trigonal PbFe2Ba3O9 (P-3m1) was studied in DFT (r2SCAN) (remark: not the ground state), where its electronic DOS in a window of about ±0.4 eV centered on the Fermi energy equals 0.113 states/eV per atom, its spin polarisation of the electronic states near the Fermi level equals 72.18 % and its highest spin moment of any atom equals 3.375 μB.
monoclinic AuAgSe2 (C2/m) was studied in DFT (PBEsol), where its electronic DOS in a window of about ±0.2 eV centered on the Fermi energy equals 0.204 states/eV per atom, its average band velocity magnitude at E_F equals 4.838 10⁵ m/s, its modulus of rigidity (Hill average) equals 11.94 GPa, its Hill-averaged Young's modulus equals 32.97 GPa, its ν_H equals 0.381 and its aggregate compressional wave velocity V_P equals 2.655 km/s.
Within DFT (PBEsol), monoclinic AlGa2P2As (Cm) (under uniaxial strain of +1.6% in the [100] direction, other dimensions fixed) is found to have a lowest zone-center optical phonon frequency (negative if imaginary) of 64.98 1/cm.
monoclinic ZrSrP2O8 (C2/m) was studied in PBEsol+U (remark: doubtful), where its harmonic mean of the directional hole effective masses equals 5.415 mₑ.
Within TASK, hexagonal LuFrO2 (P63/mmc) is found to have a calculated minimum vertical band gap of 4.347 eV.
tetragonal InCd2LiS4 (I-42m) was studied in HISS (remark: without LO-TO splitting), where its highest optical phonon frequency at Γ equals 350 1/cm.
CuAu-I-type PdMn was studied in PBEsol+DMFT, where its largest paramagnetic-state d-shell local moment at long times equals 3.969 μB and its max. instantaneous d moment equals 4.051 μB.
tetragonal Ca4PTe2Cl (I4/mmm) was studied in DFT (PBEsol), where its lowest zone-center optical phonon frequency (negative if imaginary) equals 48.73 1/cm, its orientationally averaged electronic relative permittivity ε_r,∞ equals 6.259, its static refractive index n(0) averaged over directions equals 2.502 and its Δn (n_e − n_o) equals -0.015.
Within optPBE-vdW, Zr2Zn2GaSn (P-6m2) is found to have an electronic DOS in a window of about ±0.2 eV centered on the Fermi energy of 0.326 states/eV per atom.
tetragonal CaSiO2S (P4mm) was studied in DFT-LDA, where its CBM effective mass equals 0.32 mₑ.
Within DFT (PBEsol), rhombohedral Te (R-3) (at 0.5 gigapascals) is found to have an atomic volume of 32.2 Å3/atom. Measurements on Te (P3121) at ambient pressure find a volume of 33.94 Å³/atom (diffraction).
gamma-CuI was studied in DFT-LDA (remark: without LO-TO splitting), where its highest optical phonon frequency at Γ equals 156 1/cm. In experiments on CuI (F-43m), the highest zone-centre phonon is 133 cm⁻¹ (single crystal, 80 K, Raman).
rhombohedral In5As3Sb2 (R3m) was studied in DFT (PBEsol) (remark: without LO-TO splitting), where its highest optical phonon frequency at Γ equals 208 1/cm.
Within DFT (PBEsol), tetragonal BaLi2GeO4 (I-42m) is found to have a modulus of rigidity (Hill average) of 35.39 GPa, a Hill-averaged Young's modulus of 93.00 GPa, an elastic modulus C11 of 139.2 GPa, an elastic modulus C12 of 66.01 GPa and an elastic modulus C13 of 57.21 GPa.
orthorhombic Al2NbTi2 (Amm2) (using the Ti2VAl2 cell parameters) was studied in DFT (r2SCAN), where its electronic DOS in a window of about ±0.2 eV centered on the Fermi energy equals 0.794 states/eV per atom, its orientationally averaged unscreened plasma frequency equals 3.383 eV and its orientation-averaged ρλ product equals 12.82 10⁻¹⁶ Ω m².
Within hybrid DFT (HSE06), monoclinic SnZn2Te3Se (Cm) (remark: doubtful) is found to have a CBM effective mass of 0.21 mₑ.